Computed values

Task: estimate the DFT (LDA) result for the (010) surface of Si2GeN4 (space group P21/m) (4.4 Å film).
Answer: valence band maximum below the vacuum level 6.15 eV

Task: estimate the DFT-PBEsol result for the Al<sub>Co</sub> defect in ZrCo<sub>2</sub> (space group Fd-3m) (1-in-16 replacement).
Answer: electronic density of states near the Fermi level (within about 0.4 eV) 1.205 states/eV per atom, M<sub>tot</sub> per cell 0.001 μB and max. atomic spin moment m<sub>s</sub> 0.001 μB

Measurements on HfO2 (P21/c) find a volume of 11.53 Å³/atom (diffraction).
Q: What does DFT-PBEsol give for HfO2 (space group P42/nmc)?
A: The average volume per atom is 10.9 Å³ per atom.

Task: estimate the DFT-PBE result for a (001)-oriented ZnBi<sub>2</sub>O<sub>6</sub> surface (space group P4<sub>2</sub>/mnm) (19.9 Å thick film).
Answer: mean NN distance 2.097 angstrom, vertical distance between the film's topmost and bottommost nuclei 18.71 angstrom and minimum nearest-neighbour distance 2.007 angstrom

Q: What does RPBE give for a (10-10)-oriented dhcp Pd surface (4.7 Å thick film)?
A: The electronic density of states near the Fermi level (within about 0.2 eV) is 1.761 states/eV per atom.

Q: What does GLLB-SC give for MgZn2S2Se (space group P3m1)?
A: The electron effective mass is 0.20 m_e.

Task: estimate the DFT (LDA) result for a (001)-oriented Co<sub>3</sub>Cu<sub>2</sub> surface (space group Immm) (18.2 Å thick film).
Answer: electronic density of states near the Fermi level (within about 0.2 eV) 1.213 states/eV per atom, spin polarization ratio near the Fermi energy -64.35 % and max. atomic spin moment m<sub>s</sub> 1.638 μB

Task: estimate the LAK result for a (10-10)-oriented 2H-GaSb surface (11.2 Å thick film) (remark: doubtful: it includes the strain energy of another functional's geometry).
Answer: γ<sub>surf</sub> 0.46 J/m^2

Q: What does optB88-vdW give for Mo<sub>2</sub>As<sub>3</sub>P (space group Cm)?
A: The electronic density of states near the Fermi level (within about 0.4 eV) is 0.348 states/eV per atom.

Q: What does HSEsol give for the (110) surface of LaTaO4 (space group C2/m) (7.7 Å film)?
A: The valence band maximum below the vacuum level is 7.26 eV.

Q: What does PET-OMat-S (machine-learned potential) give for Ag<sub>5</sub>Hg (space group P3m1)?
A: The K<sub>0</sub> is 76 GPa.

Task: estimate the DFT-PBEsol result for a sheet of Zr4N4Cl3I.
Answer: electron effective mass 0.31 m_e

When SiO2 (amorphous) is measured, the ionisation energy is 9.4 eV.
Task: estimate the DFT-PBE result for a (0001)-oriented alpha-quartz SiO<sub>2</sub> surface (space group P3<sub>1</sub>21) (9.2 Å thick film).
Answer: valence band maximum below the vacuum level 8.39 eV

Q: What does DFT-r2SCAN give for AlGa<sub>3</sub>N<sub>4</sub> (space group P-43m)?
A: The static dielectric constant ε<sub>0</sub> is 9.4.

Task: estimate the TPSS result for the neutral Va<sub>N</sub> defect (next to 3 V and 3 Zr) in ZrTiVN<sub>3</sub> (space group P3m1) (relative to the pure elements, supercell of 24 atoms) (remark: doubtful: it includes the strain energy of another functional's geometry).
Answer: formation enthalpy 2.06 eV

Task: estimate the PET-OMat-S (machine-learned potential) result for MnNiZn<sub>2</sub> (space group P4/mmm).
Answer: average volume per atom 12.8 Å³ per atom